Computed values

formula & space group & case & method & remark & electron affinity [eV] & lab value \\
\hline
BaSn$_{2}$O$_{3}$ (110) & No. 15 & 5.0 Å thick layer & hybrid DFT (HSE06) & - & 2.6 & - \\
CuCoS$_{2}$ (11-20) & No. 166 & 14.9 Å thick layer & TM & - & 5.2 & - \\
SrLaCuSe$_{3}$ (010) & No. 11 & 10.3 Å thick layer & DFT (r2SCAN) & - & 3.6 & - \\
ZrO$_{2}$ & - & (001) slab, approx. thickness 8 Å, S instead of the outermost O & DFT-LDA & - & 5.5 & - \\
γ-InSe & R3m & sheet, 2 layers & SCAN+rVV10 & - & 4.5 & InSe (layered, R3m): electron affinity = 4.45 eV (few layers) \\
RbHgF$_{2}$Br (110) & No. 11 & 11.7 Å thick layer & HISS & - & 3.6 & - \\
Hg$_{3}$SeTe$_{2}$ (010) & No. 44 & 6.8 Å thick layer & DFT (PBEsol) & - & 4.3 & - \\
GeSi$_{5}$ (010) & No. 13 & 10.9-Å-thick slab passivated with hydrogen & hybrid DFT (HSE06) & doubtful: the cell's symmetry or starting geometry may have kept it from a lower structure & 3.5 & - \\
Cd$_{2}$Zn$_{3}$S$_{4}$Se (100) & No. 44 & 5.9 Å thick layer & DFT (PBEsol) & - & 3.9 & - \\
HfSeTe (110) & No. 216 & 11.0 Å thick layer & MS-PBEl & - & 5.0 & - \\
Ge$_{6}$SnTe$_{8}$ & No. 148 & 2D sheet, 2L & r2SCAN+rVV10 & - & 5.0 & - \\
MnPdO$_{4}$ & - & N$_\text{O}$ (next to 2 Mn and 1 Pd) in a sheet, 1 in every 24 substituted & DFT (r2SCAN) & not the ground state; doubtful & 6.8 & - \\
famatinite-type InGa$_{3}$N$_{4}$ (100) & - & 9.3 Å thick layer & DFT (PBEsol) & - & 4.1 & - \\
BeZn3Se4 & R3m & (11-20) surface, 3.9 Å film & DFT (r2SCAN) & - & 3.0 & - \\
LaH2I & R-3m & sheet, 2 layers & optB88-vdW & - & 3.8 & - \\
CaHSBr (11-20) & No. 186 & 10.8 Å thick layer & TASK & - & 0.8 & - \\
ZrS2Br2 & - & Cl substituting for Br in a sheet, 3.57% Cl & HISS & doubtful: the result may have an error that comes from the set-up or the analysis & 4.3 & - \\
HfTi$_{2}$Se$_{6}$ & No. 162 & 2D sheet, 2L & HSE06+D3(BJ) & - & 5.2 & - \\
InGa$_{5}$TeSe$_{5}$ & No. 8 & 2D sheet, 1 monolayer & HSE06+D3 & doubtful & 3.6 & - \\
CsRhSe2 & P-3m1 & (11-20) surface, 7.7 Å film & DFT (PBEsol) & - & 2.8 & - \\
RbNaHg$_{2}$Br$_{6}$ (11-20) & No. 148 & 10.7 Å thick layer & HSE12s+SOC & doubtful: the cells may differ in a second way, such as a distortion that only some of them made, so their differences needn't come from the stated change & 3.7 & - \\
SrBeAsH & P3m1 & (11-20) surface, 7.9 Å film & DFT (PBEsol) & - & 3.0 & - \\
LaYO$_{4}$ (010) & No. 8 & 4.0 Å thick layer & DFT (PBEsol) & - & 1.3 & - \\
double perovskite LiLa$_{2}$SbO$_{6}$ (010) & - & 8.6 Å thick layer & hybrid DFT (HSE06) & - & 2.5 & - \\